DFT results

## GaAsH2Cl2 (Imm2, orthorhombic)
HSE06 results
calculated E_gap: 3.84 eV

## BN (F-43m, cubic)
G0W0 with spin-orbit coupling results
calculated E_gap: 6.60 eV
observed: band gap = 6.0 eV (cubic, uncertainty 0.5 eV, X-ray emission spectra)

## Na3SbF2 (P-3m1, trigonal)
r2SCAN results
calculated E_gap: 0.00 eV

## CaCd2As2 (P-3m1, trigonal)
DD-RSH-CAM with spin-orbit coupling results
calculated E_gap: 0.91 eV

## PbIn2Se4 (Cccm, orthorhombic)
an optimally tuned hybrid with spin-orbit coupling results
calculated E_gap: 2.33 eV

## Hf3Pt3ZnSb2 (Imm2)
HSE06 results
calculated E_gap: 0.97 eV

## Rb2Pt3S4 (Fmmm)
r2SCAN+rVV10 results
calculated E_gap: 1.55 eV

## SiO2 (P6/mmm)
HSE06 results
calculated E_gap: 7.15 eV
observed: SiO2 (quartz, P3121): band gap = 9.3 eV (single crystal, 298 K, indirect)

## NaAgNb2O6 (R3, rhombohedral)
GW (G₀W₀@r2SCAN) results
calculated E_gap: 3.83 eV

## LiAlS2 (Pna21, orthorhombic)
HSE06 results
calculated E_gap: 5.31 eV

## kesterite Cu2CdGeS4
HSE06 results
calculated E_gap: 1.62 eV
observed: Cu2CdGeS4 (orthorhombic wurtzite-like, Pmn21): band gap = 2.05 eV (quoted from earlier experiment)

## SbOF (P212121)
G0W0 with spin-orbit coupling results
calculated E_gap: 5.56 eV

## Ag2PbSeI2 (R3m, rhombohedral)
r2SCAN results
calculated E_gap: 0.78 eV

## HfTiO (P3m1, trigonal)
r2SCAN results
calculated E_gap: 0.00 eV

## NaPb2Br5 (I4/mcm, tetragonal)
r2SCAN+rVV10 results
calculated E_gap: 3.27 eV

## La2MgTl (Fm-3m, cubic)
PBEsol results
calculated E_gap: 0.00 eV